r2SCAN+rVV10 gives Zr₂Se₃Br (P3̄m1) a ΔHf of -1.5 eV atom⁻¹.
r2SCAN+rVV10 gives K35PtF39 (P4/m) (no spin) a ΔHf of -2.9 eV atom⁻¹.
r2SCAN+rVV10 gives thallium oxychloride (TlOCl) (Pmmn) a ΔHf of -0.9 eV atom⁻¹.
PBE+U gives manganese titanate (MnTiO₃) (R3c) a ΔHf of -2.9 eV atom⁻¹. When MnTiO3 (R-3) is measured, the formation enthalpy is -1355.6 kJ/mol, or -2.81 eV/atom (298 K).
PBE predicts that perovskite ErGaO₃ has a ΔHf of -2.7 eV atom⁻¹.
r2SCAN predicts that ScMgNiAl (Cmc2₁) has a ΔHf of -0.4 eV atom⁻¹.
r2SCAN predicts that Y₂ScPt₃ (Pnma) has a ΔHf of -1.3 eV atom⁻¹.
r2SCAN predicts that Hf₈Pd₁₁ (P4/mmm) has a ΔHf of -0.7 eV atom⁻¹.
r2SCAN+D3 gives (H₃O)MgF₃·6H₂O (P31c) a ΔHf of -1.4 eV atom⁻¹.
r2SCAN predicts that BaWON₂ (P3m1) has a ΔHf of -1.5 eV atom⁻¹.
r2SCAN predicts that K₃Nb₃O₆(BO₃)₂ (P6̄2m) has a ΔHf of -2.7 eV atom⁻¹.
r2SCAN+rVV10 gives stannous chloride (SnCl₂) (Cm) a ΔHf of -1.2 eV atom⁻¹. When SnCl2 (Pnma) is measured, the formation enthalpy is -325.1 kJ/mol, or -1.123 eV/atom (298 K, tabulated standard enthalpy of formation).
HSEsol predicts that RbLaS₂ (R3̄m) has a ΔHf of -2.1 eV atom⁻¹.
r2SCAN+rVV10 predicts that Y4BiO4Cl (Cmmm) has a ΔHf of -3.2 eV atom⁻¹.
r2SCAN+U predicts that La₄Co₃O₁₀ (I4/mmm) has a ΔHf of -2.7 eV atom⁻¹.
PBE predicts that Mn2Be3Si (P63/mmc) has a ΔHf of -0.3 eV atom⁻¹.
PBE predicts that LaVSe₃ (Cmcm) has a ΔHf of -1.2 eV atom⁻¹.
PBE predicts that LuVO₃ (Pnma) has a ΔHf of -2.9 eV atom⁻¹.
r2SCAN gives manganese thiogallate (MnGa₂S₄) (Pna2₁) a ΔHf of -0.9 eV atom⁻¹.
PBE predicts that RhPd₈As (C2/m) has a ΔHf of -0.1 eV atom⁻¹.
r2SCAN+U gives Cs₂BiCrF₆ (I4/mmm) a ΔHf of -2.6 eV atom⁻¹.
r2SCAN+U gives LiVSiO5 (Cmme) a ΔHf of -2.6 eV atom⁻¹.
r2SCAN predicts that ReAlGe (P4/nmm) has a ΔHf of -0.2 eV atom⁻¹.
r2SCAN+U predicts that Ca₂InCr₃O₈ (R3̄m) has a ΔHf of -2.5 eV atom⁻¹.
r2SCAN+rVV10 gives PaOF3 (R3m) a ΔHf of -3.9 eV atom⁻¹.
r2SCAN gives lead carbonate (PbCO₃) (Cc) a ΔHf of -1.5 eV atom⁻¹. Experimentally, PbCO3 (cerussite, Pnma) has a formation enthalpy of -699.2 kJ/mol (298.15 K).
r2SCAN gives EuBeSi₂N₄ (P6̄2c) a ΔHf of -1.4 eV atom⁻¹.
r2SCAN+rVV10 gives Fe₂ON (Cm) a ΔHf of -0.8 eV atom⁻¹.
r2SCAN+rVV10 gives potassium tetraselenoantimonate (K₃SbSe₄) (I4̄3m) a ΔHf of -1.0 eV atom⁻¹.
r2SCAN+rVV10 predicts that MoSBr (P1̄) has a ΔHf of -0.8 eV atom⁻¹.
r2SCAN predicts that SrRuN₂ (P4/mmm) has a ΔHf of -0.4 eV atom⁻¹.
r2SCAN gives B₁₃C₂ (R3̄m) a ΔHf of -0.1 eV atom⁻¹.